First-principles data

Si5C3 (P-43m), at 2 GPa; DFT-r2SCAN; volume: 12 Å³/atom
CdSeTeZn (R3m), biaxially strained by -3.6% in the (10-10) plane, cell otherwise fixed; DFT-PBE (remark: without LO-TO splitting); highest zone-center phonon frequency: 221 cm-1
ordered Nb₀.₂₅Ta₀.₇₅Si (Pmmm), under 5 GPa pressure; DFT-r2SCAN; density of states within about 0.2 eV of the Fermi level: 0.368 states/eV per atom
F₅In₂Na₃ (I4/mmm), in the unit cell of Na₃Li₂F₅; DFT-PBEsol; theoretical smallest direct gap: 0.840 eV
h-boron nitride, under 2 GPa pressure; DFT-PBEsol; theoretical smallest direct gap: 3.216 eV; vs measured: BN (hexagonal (layered), P63/mmc): smallest direct gap 6.42 eV (film, 300 K, photocurrent excitation spectroscopy)
Al₂BaHfO₆ (R3); DFT-PBEsol; theoretical smallest direct gap: 4.205 eV
Bi₂FeO₆Sc (R3); DFT-r2SCAN (remark: not the ground state); largest spin moment on one atom: 3.856 μB
YNb (Cm), -3% uniaxial strain along [100]; DFT (LDA); theoretical band gap: 0.0 eV
B1 indium(III) nitride; DFT (LDA); volume: 12 Å³/atom; vs measured: InN (P63mc): volume 15.39 Å³/atom (diffraction)
In4Te2SeS (P3m1), -4.5% biaxial strain in the (0001) plane; SevenNet-l3i5+D3(BJ) (machine-learned potential); volume: 31 Å³/atom
PbSSeSn (Pmm2), +4.5% shear, axes [010] and [100]; DFT-r2SCAN; lowest optical phonon at the zone centre (negative if imaginary): -45.90 cm⁻¹
Pb₄S₅Sb₂Te₂ (R-3m), uniaxially strained by -2.4% along [1-100]; rev-vdW-DF2; energy relative to the unstrained cell: 3.106 meV/atom; uniaxial stress, positive in tension: -1.459 GPa
Ge5Si3 (Cm), +4.5% uniaxial strain along [100]; DFT-PBEsol (remark: doubtful); energy relative to the unstrained cell: 19.60 meV/atom
AlAs₆Ga₃In₂ (P3m1); DFT-PBE; theoretical band gap: 0.0 eV
Cu3Au-type Cu₃Pd, biaxially strained by +2% in the (111) plane, cell otherwise fixed; DFT-PBEsol; density of states within about 0.2 eV of the Fermi level: 0.381 states/eV per atom; mean Fermi velocity: 6.246 10⁵ m/s; energy relative to the unstrained cell: 11.79 meV/atom; mean in-plane stress, positive in tension: 7.240 GPa
AuCuSn2 (P-3m1), -2.4% biaxial strain in the (10-10) plane; DFT-PBE; density of states within about 0.2 eV of the Fermi level: 0.336 states/eV per atom; mean Fermi velocity: 11.07 10⁵ m/s; energy relative to the unstrained cell: 7.636 meV/atom; mean in-plane stress, positive in tension: -2.532 GPa
BiClHg₂ (R3m); PBE+D4; density of states within about 0.2 eV of the Fermi level: 0.202 states/eV per atom
CsCl-type TiZn, +1.6% (001) biaxial strain; DFT-PBEsol; density: 6.255 g/cm³; mean distance to the nearest neighbour: 2.694 Å; shortest distance from Zn to its first shell of neighbours: 2.694 Å; longest distance from Zn to its first shell of neighbours: 2.694 Å
lithium niobite (LiNbO₂); DFT-PBE; lattice constant a: 2.919 Å; lattice constant c: 10.52 Å; density: 5.640 g/cm³; mean distance to the nearest neighbour: 2.134 Å; shortest distance from O to its first shell of neighbours: 2.129 Å; longest distance from O to its first shell of neighbours: 2.146 Å; vs measured: a = 2.906, c = 10.447 Å (hexagonal, X-ray powder diffraction)
PbZnSTe (P4/mmm), at 1 GPa; DFT-r2SCAN; change in volume: -1.760 %
MoNb₂S₈W (Pmm2), uniaxially strained by +1% along [100]; DFT (LDA) (remark: doubtful); density of states within about 0.4 eV of the Fermi level: 0.442 states/eV per atom
rubidium hexafluorostannate(IV) (P-3), +3.6% shear, axes [0001] and [1-100]; DFT-PBE; mean electron effective mass: 0.71 m_e
Ba₂NbO₆Sc (Pmm2); DFT-PBEsol; volume: 14 Å³/atom
B₂O₆PbSn (R-3); DFT-PBEsol; theoretical smallest direct gap: 3.856 eV
NbO₈W₃ (Cmmm), uniaxially strained by +4.5% along [001]; DFT-PBEsol (remark: doubtful: the cells may differ in a second way, such as a distortion that only some of them made, so their differences needn't come from the stated change); lattice constant a: 6.869 Å; lattice constant b: 6.928 Å; density: 9.363 g/cm³; mean distance to the nearest neighbour: 1.985 Å; shortest distance from O to its first shell of neighbours: 1.952 Å; longest distance from O to its first shell of neighbours: 2.110 Å
Cl₄CoLi₂ (Cmmm); PET-OMat-S (machine-learned potential); formation energy: -1.4 eV/atom
CNNbW (Fdd2); r²SCAN+SOC; theoretical band gap: 0.0 eV
cryolite-type Cl₆Na₃Sc, biaxially strained by -2.4% in the (001) plane, cell otherwise fixed; DFT-PBE (remark: without LO-TO splitting); highest zone-center phonon frequency: 317 cm-1
CaMgO₂ (R-3m); GLLB-SC; mean electron effective mass: 0.43 m_e
InGaTe2, sheet; PET-OMAD-S+D3(BJ) (machine-learned potential) (remark: without LO-TO splitting); highest zone-center phonon frequency: 248 cm-1
C₂Hf₅N₃ (R-3m); PET-MAD-S 1.6 (machine-learned potential); elastic constant C44: 178.9 GPa; Poisson's ratio (Hill average): 0.215; longitudinal speed of sound in a polycrystal: 5.663 km/s; transverse speed of sound in a polycrystal: 3.412 km/s; elastic Debye temperature: 490.6 K
N₂NbRu (I4₁/amd); DFT (LDA); density of states within about 0.2 eV of the Fermi level: 0.625 states/eV per atom